Computed values

LDA predicts that TiPtS2Se2 (space group P3m1) (remark: doubtful: it includes the strain energy of another functional's geometry) has a formation enthalpy of -0.9 eV per atom.

PBEsol gives tetragonal Pb2ZrTiO6 (space group I4mm) an average volume per atom of 13 Å³ per atom.

MACE-MPA-0 (machine-learned potential) gives fluorite-type CoSi2 (space group Fm-3m) (-1% biaxial strain in the (001) plane) an average volume per atom of 13 Å³ per atom. Experiment gives unstrained CoSi2 (Fm-3m) a volume of 12.87 Å³/atom (diffraction).

revPBE predicts that rhombohedral BiNiO3 (space group R3c) (+4.5% equibiaxial strain in (11-20)) has a net magnetic moment μ of 0.2 Bohr magnetons per atom.

r²SCAN+rVV10 gives trigonal Ge2Ti2Te5 (space group P-3m1) (+1.5% equibiaxial strain in (11-20)) an electronic DOS in a window of about ±0.2 eV centered on the Fermi energy of 0.675 states/eV per atom.

PBEsol predicts that monoclinic Li2TaO2 (space group C2/m) has an average distance from the Ta site to its 6 nearest neighbors of 2.304 Å.

PBE predicts that Mg2HfSiO6 (space group R3) has a compression modulus of 152 GPa.

Stillinger-Weber (force field) predicts that 4H-ZnS (space group P63mc) (+0.8% biaxial strain in the (0001) plane) has a lowest zone-centre optic mode frequency (negative when imaginary) of 57.48 cm-1.

MEAM (force field) predicts that orthorhombic Co7Ni (space group Pmm2) (+1.5% equibiaxial strain in (001)) has an average volume per atom of 11 Å³ per atom.

PBE+D3(BJ) gives hexagonal La5In3 (space group P63/mcm) (remark: doubtful: it relaxed to a cell whose proportions differ from the given one's by over 8%) an average volume per atom of 33 Å³ per atom.

rVV10 predicts that monoclinic SnHgSeTe (space group Pm) (-0.8% equibiaxial strain in (100)) (remark: doubtful: the k-mesh, or the interpolation on it, may be too coarse) has an electronic DOS in a window of about ±0.2 eV centered on the Fermi energy of 0.428 states/eV per atom.

r2SCAN predicts that monoclinic In6PAs5 (space group Cm) (-3% equibiaxial strain in (100)) has an average volume per atom of 27 Å³ per atom.

vdW-DF-cx gives trigonal Zn6SeTe5 (space group P3m1) (+2% strain along [1-100], no Poisson relaxation) a harmonic average of the effective mass of holes over crystal directions of 0.239 m₀, a strain energy per atom of 2.912 meV/atom and a uniaxial tensile stress (negative in compression) of 1.648 GPa.

PBEsol predicts that tetragonal MnCoGa2 (space group I4/mmm) (-2.25% strain along [001], no Poisson relaxation) has a net magnetic moment μ of 0.0 Bohr magnetons per atom. Experiment gives unstrained MnCoGa2 (Fm-3m) a saturation moment per atom of 0.335 μB (5 K, magnetometry).

r2SCAN predicts that tetragonal Fe4Co5Ni (space group P4/mmm) (uniaxially strained by -1.5% along [100]) has a net magnetic moment μ of 2.1 Bohr magnetons per atom.

LDA gives cubic CaTi2SnO6 (space group Fm-3m) (remark: doubtful) a harmonic average of the effective mass of holes over crystal directions of 0.656 m₀.

PBE gives Y6ScGaN8 (space group P2/m) a theoretical Eg of 0.3 eV.

LDA predicts that MoReP2Br2 (space group P-6m2) has an electronic DOS in a window of about ±0.2 eV centered on the Fermi energy of 0.636 states/eV per atom.

HSE06 gives AlBN2 (space group P-6m2) (at 4.5 GPa) a theoretical Eg of 3.2 eV.

SevenNet-0 (machine-learned potential) predicts that rhombohedral SiC3 (space group R3m) (+0.75% equibiaxial strain in (0001)) has an average volume per atom of 8 Å³ per atom.

EAM (force field) gives Fe2PtNi5 (space group Pmmm) an average volume per atom of 11 Å³ per atom.

r2SCAN gives monoclinic La2GeSiO7 (space group Cm) (constrained to the In2GeSiO7 lattice) (remark: doubtful) an effective mass of electrons of 2.24 m₀.

SevenNet-0 (machine-learned potential) predicts that tetragonal Pb2HfZrO6 (space group P4/mmm) (remark: without LO-TO splitting) has an ω_max(Γ) of 737 cm-1.

PBEsol predicts that rhombohedral InBNSb (space group R3m) has an average volume per atom of 17 Å³ per atom.

rVV10 gives MoAsF (space group R3m) an effective mass of electrons of 0.97 m₀.

PBEsol gives BaMn2As2 (space group I4/mmm) (+2% biaxial strain in the (110) plane) an out-of-plane strain normal to (110) of -1.169 %.

PBEsol predicts that tetragonal CsKBrI (space group P4mm) (-1% equibiaxial strain in (100)) (remark: without LO-TO splitting) has an ω_max(Γ) of 96 cm-1.

PBE predicts that hexagonal In2ZrN2S2 (space group P-6m2) has an average volume per atom of 18 Å³ per atom.

PBE+D3(BJ) gives W4S5Se3 (space group P3m1) (-1% biaxial strain in the (0001) plane) a harmonic average of the effective mass of holes over crystal directions of 0.930 m₀, a strain energy per atom of 3.389 meV/atom and a direction-averaged in-plane stress σip (positive for tension) of -2.853 GPa.

MACE-MPA-0 (machine-learned potential) gives cubic V6CoNi (space group Pm-3) a formation enthalpy of -0.2 eV per atom.

LDA predicts that cubic AlB3As4 (space group P-43m) has a lowest zone-centre optic mode frequency (negative when imaginary) of 144.4 cm-1.

PBEsol predicts that hexagonal AgAl4 (space group P-6m2) (+1% equibiaxial strain in (11-20)) has a lattice parameter along the a axis of 2.897 Å, a unit-cell edge length c of 22.92 Å, a density of 4.360 g/cm^3, a mean nearest-neighbour distance of 2.815 Å, a shortest Ag–neighbor distance in the first coordination shell of 2.781 Å and a distance from Ag to its farthest first-shell neighbor of 2.897 Å.